First-principles data

HSE06 predicts that LiHg2GaTe4 [I-42m] has a volume of 33 Å³/atom. r2SCAN predicts that Cd2K2S4Sr [C2/m] has a volume of 28 Å³/atom. SevenNet-0 (machine-learned potential) predicts that HgSc2Se2Te2 [C2] has a volume of 34 Å³/atom. PET-OMAD-S+D3(BJ) (machine-learned potential) gives CsLuTe2 [R-3m] a volume of 35 Å³/atom. PBEsol predicts that Al2S3SeSn2 [Fmm2] has a volume of 24 Å³/atom. HSE06 predicts that Ge2TaW2Zr [P4mm] has a volume of 17 Å³/atom. revTPSS gives tetragonal zircon BiVO4 [I41/amd] a volume of 14 Å³/atom. As measured, it has a volume of 14.63 Å³/atom (diffraction). PET-OMAD-S (machine-learned potential) predicts that Ga3NO3 [R-3m] has a volume of 10 Å³/atom.